MACE-MPA-0 (machine-learned potential) run on IrCo4Rh2 (#160) finished: mean atomic volume = 12.7 Å3/atom
DFT-LDA run on Ruddlesden-Popper Ba2ZrO4 (#139) finished: mean atomic volume = 16.2 Å3/atom [expt.: volume 17.16 Å³/atom (diffraction)]
WC run on Fe14CoPb (#65) finished: density of states within about 0.4 eV of the Fermi energy = 0.947 states/eV per atom, spin polarization around the Fermi energy = -1.90 %, largest single-site spin moment (m_max) = 2.303 μB
r2SCAN meta-GGA run on SnPtSe4 (#74) finished: cell parameter a = 7.503 Å, b = 7.698 Å, lattice parameter c = 10.63 Å, mass density = 6.814 g/cc, mean nearest-neighbor separation = 2.555 Å
HSE06 hybrid DFT run on rock-salt indium nitride (#225) finished: ΔH_f = 0.28 eV atom⁻¹ [expt.: InN (P63mc): formation enthalpy -4.8 kcal/mol, or -0.104 eV/atom (298 K)]
LDA+SOC run on Cr3Ge (#225) finished: net spin moment = 0.00 μ_B/atom
DFT (PBEsol) run on SrAg2Si2 (I4/mmm), +2% biaxial strain in the (001) plane, other dimensions held finished: density of states within about 0.2 eV of the Fermi energy = 0.315 states/eV per atom, strain energy per atom = 7.944 meV per atom, average of the two in-plane principal stresses (tension taken as positive) = 3.171 GPa
r2SCAN meta-GGA run on UCu5 (F-43m) (remark: without LO-TO splitting) finished: maximum zone-center phonon frequency (no LO-TO splitting) = 323 cm⁻¹
HSE06 hybrid DFT run on hexagonal WO3 (P6/mmm), +3.38% shear strain between [1-100] and [0001] finished: theoretical E_g (direct) = 2.501 eV, strain energy per atom = 3.572 meV per atom, shear stress = 2.270 GPa [expt.: unstrained WO3 (P21/c): smallest direct gap 3.5 eV (direct optical gap, photoelectrochemical)]
optB86b-vdW run on Y2SiGe (#38) finished: mean atomic volume = 22.0 Å3/atom
HSE06 hybrid DFT run on CaIn2O4 (Fd-3m) finished: theoretical E_g (direct) = 3.577 eV, G_Hill = 43.78 GPa, E_VRH = 118.9 GPa, C11 = 172.0 GPa, C12 = 122.5 GPa, C44 = 64.13 GPa [expt.: CaIn2O4 (orthorhombic, Pnma): band gap 3.88 eV (powder, diffuse reflectance)]
HSE06+D3(BJ) run on C2H6Zn (#14) finished: mean atomic volume = 9.7 Å3/atom [expt.: volume 10.61 Å³/atom (150 K, diffraction)]
HSE06 hybrid DFT run on Hf9Ni11 (#87) finished: theoretical bandgap = 0.00 eV
HSE06 hybrid DFT run on LiIrPb2O6 (#146) finished: ΔH_f = -0.96 eV atom⁻¹
r2SCAN meta-GGA run on BeCu4S5 (#160), +0.5% (11-20) biaxial strain finished: out-of-plane strain normal to (11-20) = -0.521 %
HSE06 hybrid DFT run on W2MoGe6 (#21) finished: mean atomic volume = 14.9 Å3/atom
DFT (PBEsol) run on CuAgSb2N4 (#82) finished: softest optical mode frequency at q = 0 (negative if unstable) = 53.54 cm⁻¹
DFT (PBEsol) run on sodium oxide (#227), +2% (111) biaxial strain finished: mean atomic volume = 41.6 Å3/atom [expt.: unstrained Na2O (Fm-3m): volume 14.25 Å³/atom (diffraction)]
HSE06 hybrid DFT run on Pb2Zr3O8 (#12), +0.5% (010) biaxial strain finished: theoretical bandgap = 4.55 eV
MGGAC run on HfMo2CrN4 (#187), P-6m2 chemical order, 14% hetero-pairs finished: net spin moment = 0.35 μ_B/atom
DFT (PBEsol) run on Ti2Pd2GaSb (#40) (remark: doubtful: it relaxed to a cell whose proportions differ from the given one's by over 8%) finished: direction-averaged hole mass m_h (harmonic mean) = 1.021 m_0, ΔE relative to the I-42d configuration = -1.534 meV per atom
PBEsol+SOC run on BaRuGeO6 (P312) finished: density of states within about 0.2 eV of the Fermi energy = 0.548 states/eV per atom, largest single-site spin moment (m_max) = 0.990 μB, maximum absolute site-resolved orbital moment m_orb = 0.089 μB
WC run on HgPb3S3Se (R3m) finished: theoretical bandgap = 0.62 eV
DFT (PBEsol) run on TiVN2 (#12), -0.75% [001] uniaxial strain finished: density of states within about 0.2 eV of the Fermi energy = 0.386 states/eV per atom, strain energy per atom = 0.707 meV per atom, uniaxial tensile stress (negative in compression) = -3.205 GPa